rock-salt CsF (Fm-3m): calculated and measured properties

Debye temperature
- calculated, PBE+SOC: 177.7 K
- calculated, revTPSS: 160.6 K
- calculated, GGA-PBEsol: 169.4 K
- calculated, r²SCAN: 168 K
- calculated, MACE-MPA-0+D3(BJ) (machine-learned potential): 169.5 K
- calculated, PET-OMAD-S (machine-learned potential): 170.2 K
- calculated, LDA: 176.6 K
- calculated, SCAN: 173.6 K
- calculated, GGA-PBE: 159.8 K
- calculated, PW91: 174.4 K
- calculated, PET-OMat-S+D3(BJ) (machine-learned potential): 167.9 K
- measured: 245 K (from measurements near half the Debye temperature)

Formation energy
- calculated, GGA-PBE: -2.633 eV/atom
- calculated, RPBE: -2.543 eV/atom
- calculated, HSE: -2.701 eV/atom
- calculated, GGA-PBEsol: -2.657 eV/atom
- calculated, optB86b-vdW: -2.819 eV/atom
- calculated, PET-MAD-S 1.6 (machine-learned potential): -2.879 eV/atom
- calculated, r²SCAN: -2.856 eV/atom
- calculated, r2SCAN-L: -2.748 eV/atom
- calculated, MS2: -2.632 eV/atom
- calculated, revPBE: -2.537 eV/atom
- calculated, optB88-vdW: -2.883 eV/atom
- calculated, RPA, on the r2SCAN structure: -2.85 eV/atom
- calculated, PBE+D3: -2.977 eV/atom
- calculated, LDA: -2.852 eV/atom
- measured: -530.8 kJ/mol, or -2.751 eV/atom (formation enthalpy, B1, 298 K)
- measured: -553.5 kJ/mol, or -2.868 eV/atom (formation enthalpy, cubic, 298 K)
- measured: -131.67 kcal/mol, or -2.8549 eV/atom (formation enthalpy, 298 K)

Electronic dielectric constant
- calculated, LDA: 2.53
- calculated, B3LYP: 2.15
- calculated, HSE: 2.18
- calculated, PBE+D3: 2.33
- calculated, GGA-PBEsol: 2.42
- calculated, revPBE+D3: 2.25
- calculated, revPBE: 2.17
- calculated, GGA-PBE: 2.288
- calculated, PBE0: 2.19
- calculated, r2SCAN with spin-orbit coupling, by independent particles and with the shift to HSE06's gap, on the r2SCAN structure: 2.3
- calculated, r²SCAN: 2.275
- calculated, r2SCAN+D3: 2.29
- calculated, r2SCAN0: 2.2
- calculated, r2SCAN shifted to the HSE06 gap: 2.3
- measured: 2.2
- measured: 2.16 (293 K)
- measured: 2.17 (low temperature)

Band gap
- calculated, r2SCANh: 7.06 eV
- calculated, DD-RSH-CAM with spin-orbit coupling, on the r2SCAN structure: 10.74 eV
- calculated, LDA (VWN): 5.20 eV
- calculated, mBJ: 7.56 eV
- calculated, GGA-PBE: 5.30 eV
- calculated, r²SCAN: 6.11 eV
- calculated, r2SCAN0: 8.46 eV
- calculated, B3LYP, on the r2SCAN structure: 7.56 eV
- calculated, GGA-PBEsol: 5.37 eV
- calculated, G0W0@r2SCAN, on the r2SCAN structure: 9.01 eV
- calculated, GW (G0W0@r2SCAN): 9.05 eV
- calculated, GW (G0W0@PBEsol): 8.28 eV
- calculated, PBEsol-1/2, on the r2SCAN structure: 9.06 eV
- calculated, HSE: 7.26 eV
- measured: 10.0 eV
- measured: 9.8 eV (single crystal, direct)